| formula | symmetry | system | functional | remark | result | measured |
|---|---|---|---|---|---|---|
| (0001) ε-In₂S₃ surface | - | slab thickness = 5.9 Å | rSCAN | - | ionization potential (IP) 6.21 eV | - |
| SnBiSbTe₄ | - | neutral Te vacancy (next to 3 Sb and 3 Sn) in a sheet, 28-atom cell, μ_i = μ_i(pure element) | GGA-PBEsol | doubtful: it includes the strain energy of another functional's geometry | E_f 2.04 eV | - |
| BaHCl | P4/nmm | (100) surface, 6.6 Å film | PET-OMAD-S (machine-learned potential) | - | surface energy per unit area 0.49 J m-2 | - |
| trigonal Ge₂Ga₂Te₅ | P3̄m1 | - | rVV10 | - | density of states within about 0.4 eV of the Fermi energy 0.470 states/eV per atom | - |
| SiGe7 | Amm2 | neutral Ge vacancy (site 2 of 5), 32-atom cell | rSCAN | - | calculated HOMO-LUMO energy gap ΔE_HL 0.000 eV | - |
| (101̄0) trigonal Pb₆S₅Se surface | P3̄m1 | slab thickness = 11.1 Å | GGA-PBEsol | doubtful: it includes the strain energy of another functional's geometry | surface energy per unit area 0.47 J m-2 | - |
| Pd5CdAs | P4/mmm | Pb substituting for As, 1 in 4 | PET-MAD-S 1.6 (machine-learned potential) | - | substitution energy E_sub 1.54 eV | - |
| trigonal ScInAlAs₃ | P3m1 | neutral Al antisite on the As site (next to 3 In and 3 Sc), 24-atom simulation cell | PW91 | - | density of states within about 0.4 eV of the Fermi energy 0.330 states/eV per atom | - |
| ScZrGa2 | Pmmm | (110) surface, 7.2 Å film | GGA-PBEsol | - | density of states within about 0.2 eV of the Fermi energy 0.798 states/eV per atom | - |
| Li4SiCPN3 | Amm2 | - | GGA-PBEsol | - | highest zone-center phonon frequency of the computed cell 1971 cm⁻¹ | - |
| monoclinic NbW₂S₄Se₂ | Cm | I substitutional on S (site 3 of 4), substitution level 1/12 | PBE+D3(BJ) | - | substitution energy E_sub 1.09 eV | - |
| Ta2NbCo8Al | C2/m | - | GGA-PBE | - | calculated bandgap 0.00 eV | - |
| alpha-SnSe | Pnma | - | rev-vdW-DF2 | - | cell volume per atom 27.4 Å^3/atom | SnSe (Fm-3m): volume = 27.27 Å³/atom (diffraction) |
| cubic SrSnO₃ | Pm3̄m | - | r²SCAN | - | Hill shear modulus 101.8 GPa; modulus of elasticity (Hill average) 253.8 GPa; elastic stiffness coefficient c11 324.4 GPa; elastic stiffness coefficient c12 87.60 GPa; elastic stiffness coefficient c44 92.09 GPa; Poisson's ratio from the Hill-averaged bulk and shear moduli 0.246 | - |
| tetragonal KNaBr₂F₈ | I422 | neutral Li interstitial defect, 24-atom simulation cell | HSE06@PBE | doubtful | calculated largest energy gap near the Fermi level 2.448 eV | - |
| orthorhombic Mg₃SbAs | Pmm2 | - | PBE0 | - | calculated bandgap 1.71 eV | - |